When orthorhombic Co1 Ni4 Pd1 Pt2 Si4 (No. 38) (biaxial ε_∥ = +1%, (001) plane) is calculated with PET-OMat-S (machine-learned potential), the average volume per atom is 12.6 Å³ per atom.
We ran DFT-PBEsol on InAl3AsPSb2 (I212121) and found that its average volume per atom is 26.6 Å³ per atom.
When orthorhombic Co3 Pd5 Ti1 (No. 44) is calculated with EAM (force field), the average volume per atom is 14.0 Å³ per atom.
When orthorhombic Bi2 Fr9 Sb1 (No. 71) (biaxial ε_∥ = -0.75%, (010) plane) is calculated with DFT-PBEsol, the average volume per atom is 50.7 Å³ per atom.
We ran DFT-PBEsol on tetragonal Pt4 Ru5 (No. 139) and found that its average volume per atom is 14.1 Å³ per atom.
When cubic TiP (titanium phosphide) (No. 225) is calculated with WC, the average volume per atom is 15.1 Å³ per atom.
When monoclinic Co4 Mn1 Pt1 (No. 10) is calculated with DFT-r2SCAN, the average volume per atom is 12.3 Å³ per atom.
We ran WC on cubic Au1 Ni4 Ti1 (No. 216) (P = 10 GPa) and found that its average volume per atom is 11.7 Å³ per atom.
We ran DFT-HSE06 on monoclinic Ge4 Ni1 Pd5 (No. 6) (ε_[100] = +0.75%, uniaxial) and found that its average volume per atom is 15.4 Å³ per atom.
When trigonal Au1 In1 Ni2 Sn4 (No. 164) is calculated with DFT-r2SCAN, the average volume per atom is 20.7 Å³ per atom.
We ran DFT-PBEsol on KPdF6 (R-3m) and found that its average volume per atom is 14.6 Å³ per atom.
We ran DFT-r2SCAN on orthorhombic Cr3 Rh13 (No. 38) (remark: doubtful) and found that its average volume per atom is 13.7 Å³ per atom.
We ran SevenNet-l3i5 (machine-learned potential) on Nb5W4Mo (P4/mmm) and found that its average volume per atom is 17.1 Å³ per atom.
We ran HSE06+D3(BJ) on Ca2FeO3Br (P4/nmm) (remark: not the ground state) and found that its average volume per atom is 15.0 Å³ per atom.
When tetragonal Au1 Nb1 Rh1 (No. 107) is calculated with MACE-MPA-0 (machine-learned potential), the average volume per atom is 16.8 Å³ per atom.
When trigonal C4 Si2 Ta1 W1 (No. 156) is calculated with DFT-r2SCAN, the average volume per atom is 11.9 Å³ per atom.
When trigonal Bi1 Sb5 Te9 (No. 156) is calculated with PET-OMAD-S+D3(BJ) (machine-learned potential), the average volume per atom is 29.9 Å³ per atom.
We ran SevenNet-l3i5 (machine-learned potential) on Fe2Ni3Ge (P-3m1) and found that its average volume per atom is 11.7 Å³ per atom.
Experimentally, YAlO3 (P63/mmc) has a volume of 12.34 Å³/atom (diffraction). We ran DFT-r2SCAN on yttrium orthoaluminate perovskite and found that its average volume per atom is 10.2 Å³ per atom.
We ran HSE12s on monoclinic Al4 Co1 Nb2 (No. 8) and found that its average volume per atom is 15.6 Å³ per atom.
We ran PET-OMat-S+D3(BJ) (machine-learned potential) on monoclinic Hg1 N6 (No. 14) and found that its average volume per atom is 17.1 Å³ per atom.
We ran PET-OMat-S (machine-learned potential) on MnNi2In3 (P4/mmm) (at 1.5 GPa) and found that its average volume per atom is 16.0 Å³ per atom.
When hexagonal Mg1 Te2 Zr1 (No. 194) is calculated with DFT-PBEsol, the average volume per atom is 24.6 Å³ per atom.
We ran DFT-HSE06 on orthorhombic As1 O8 Sc2 V1 (No. 38) (biaxial ε_∥ = +2.25%, (001) plane) and found that its average volume per atom is 13.3 Å³ per atom.